CoNiGeSi (space group P21) | GGA-PBEsol | density of electronic states g(E) within roughly 0.2 eV on either side of the Fermi level: 0.469 states/eV per atom
NbTe4 (niobium tetratelluride) (space group P4/mcc) | r2SCAN meta-GGA | calculated E_gap: 0.00 eV; vs lab value: band gap = 0 eV (metallic, no gap)
In2GaAlSbAs3 (space group Cm) | GGA-PBEsol | crystal density: 5.189 g/cm^3 | mean nearest-neighbour distance: 2.546 angstrom | a-axis lattice constant: 14.10 angstrom | unit-cell edge length b: 4.230 angstrom | c: 7.332 angstrom | conventional-cell β: 100.0 deg
SnCr2SiSe6, free-standing 2D crystal | GGA-PBE | net magnetic moment μ: 0.60 μ_B/atom
VW2N3 (space group P-6m2), neutral W-on-V antisite, 24-atom cell, from the pure elements | GGA-PBE (remark: doubtful: it includes the strain energy of another functional's geometry) | formation energy E_f: 2.47 eV
SnSTe (space group P3m1), neutral H interstitial, 24-atom cell, from the pure elements | DFT-LDA | formation energy E_f: 0.20 eV
(110) CoNiSi4 surface (space group I41/amd), 7.5 Å thin film | GGA-PBEsol | density of electronic states g(E) within roughly 0.2 eV on either side of the Fermi level: 0.417 states/eV per atom
(110) Nb2Cr2CN surface (space group P4mm), 4.3 Å thin film | PET-OMat-S (machine-learned potential) | γ_surf: 1.72 J m-2
NbP (niobium monophosphide) (space group I41md), neutral Nb self-interstitial, P-rich limit, 36-atom supercell | GGA-PBE (remark: doubtful: it includes the strain energy of another functional's geometry) | formation energy E_f: 7.62 eV
ZrTiO4 (space group Pmma), (100) surface, 7.8 Å film | r2SCAN+D3(BJ) | γ_surf: 1.02 J m-2
BaFe2S3 (space group Cmcm) | SevenNet-0 (machine-learned potential) | volume per atom: 20.1 Å³/atom; vs lab value: volume = 21.70 Å³/atom (diffraction)
L10 NiFe (space group P4/mmm), (110) surface, 8.9 Å film | vdW-DF2 | calculated E_gap: 0.00 eV